A nanosheet of TaTe2 was studied in DFT-PBEsol, where its unit cell dimension a equals 3.617 angstrom, its mean distance to the closest neighbouring atom equals 2.779 angstrom, its out-of-plane distance between the outermost atoms equals 3.669 angstrom and its mean separation ⟨d⟩ between tellurium and its 3 closest neighbors equals 2.779 angstrom. Within DFT-PBE, a (110)-oriented surface of cubic Li3Cd (Fm-3m) (11.6 Å thick film) is found to have a N(E) within ~0.2 eV of EF of 0.491 states/eV per atom. The point defect Cd_i⁰ in cubic RbCdF3 (supercell of 40 atoms) was studied in DFT-PBEsol, where its computed widest band gap in the vicinity of the Fermi level equals 1.884 eV and its computed E_gap (HOMO-LUMO) equals 1.884 eV. Within DFT-PBE, the point defect V_C⁰ in antiperovskite MgCNi3 (supercell of 35 atoms) is found to have a N(E) within ~0.4 eV of EF of 0.672 states/eV per atom, a spin polarization near the Fermi level of -3.73 % and a largest local magnetic moment (spin contribution) of 0.165 Bohr magnetons. A (100)-oriented surface of orthorhombic IrSbS (Pmn21) (5.8 Å thick film) was studied in PET-MAD-S 1.6 (machine-learned potential), where its E_surf equals 1.6 J/m². Within DFT (LDA), trigonal TiCuAl (P3m1) is found to have a computed E_gap (HOMO-LUMO) of 0.000 eV. Within HSE06@PBE, a (111)-oriented surface of cubic Cs2ZrI6 (Fm-3m) (20.0 Å thick film) is found to have an ionization potential (IP) of 6.1 eV. Within DFT-r2SCAN, the (100) surface of In3Al2P5 (I-4m2) (8.1 Å film) is found to have a computed min. direct gap of 1.847 eV. Measurements on In3Al2P5 (alloy, P63mc) find a band gap of 2.23 eV (nanostructure, 300 K, photoluminescence). wurtzite ZnTe (P63mc) was studied in HSE06@PBE, where its computed min. direct gap equals 2.423 eV. Experiment gives ZnTe (P63mc) a band gap of 2.3 eV (nanostructure, micro-photoluminescence of single nanowires at room temperature). Within DFT-PBEsol, a (0001)-oriented surface of hcp Co (18.1 Å thick film) is found to have an electron work function of 5.1 eV. In the lab, the (0001) surface of Co (P63/mmc) shows a work function of 5.1 eV (hcp, (0001) face, 300 K, photoemission). hexagonal Ti4TeS3 (P-6m2) was studied in DFT-r2SCAN, where its unit cell dimension a equals 3.369 angstrom and its lattice parameter c equals 13.30 angstrom. Within DFT-PBEsol, a (111)-oriented surface of fluorite-type CoSi2 (Fm-3m) (12.4 Å thick film) (remark: doubtful: it includes the strain energy of another functional's geometry) is found to have an E_surf of 1.7 J/m². Within HSE06@PBE, a nanosheet of MoSeTe (remark: doubtful) is found to have a conduction band minimum below the vacuum level of 4.6 eV. tetragonal Pt4SiGe (I41/amd) was studied in DFT-PBE, where its N(E) within ~0.4 eV of EF equals 0.271 states/eV per atom. Within DFT (LDA), the point defect Bi_Se in trigonal InGa3SeS3 (P3m1) (1 out of 4) (remark: doubtful: the moment doesn't fit the electron count, so bands are partly filled on this k-mesh) is found to have a total spin moment ms of the cell of 0.555 Bohr magnetons and a largest local magnetic moment (spin contribution) of 0.118 Bohr magnetons. Within DFT (LDA), a (11-20)-oriented surface of rhombohedral VSiC2 (R3m) (7.7 Å thick film) is found to have an electron work function of 4.6 eV. The point defect Bi_W in hexagonal NbWSe4 (P-6m2) (1 out of 4) was studied in PBE+D3(BJ), where its N(E) within ~0.4 eV of EF equals 0.571 states/eV per atom. Within PET-OMat-S (machine-learned potential), monoclinic InGa2Al3As5P (Cm) is found to have an E_f of -0.4 eV atom⁻¹. A thin film exposing the (100) face of CoGe (~11 Å thick, outermost Co replaced by Pd) was studied in DFT-PBEsol, where its electron work function equals 4.7 eV. rhombohedral KYS2 (R-3m) was studied in revPBE (remark: doubtful: it includes the strain energy of another functional's geometry), where its E_f equals -1.9 eV atom⁻¹. Within DFT-PBE, the point defect Sb_S in rocksalt EuS (Fm-3m) (doped with 6.25% antimony) is found to have a N(E) within ~0.4 eV of EF of 0.906 states/eV per atom, a spin polarization near the Fermi level of 85.25 %, a total spin moment ms of the cell of 110.8 Bohr magnetons and a largest local magnetic moment (spin contribution) of 6.566 Bohr magnetons. Within r²SCANh+D4, tetragonal Zn5S3Se2 (I-4m2) is found to have a computed widest band gap in the vicinity of the Fermi level of 2.897 eV and a computed E_gap (HOMO-LUMO) of 2.897 eV. Within DFT-r2SCAN, the point defect V_Ge⁰ (site 6 of 15) in trigonal SnGe15 (P3m1) (supercell of 48 atoms) is found to have an average outward displacement of the defect's nearest neighbors of -0.317 angstrom and a maximum change in position of a host atom of 0.334 angstrom. Within LAK, tetragonal Al2AsP (P-4m2) is found to have an enthalpy of mixing ΔH_mix from the F-43m end members AlAs and AlP of 10.23 meV per atom.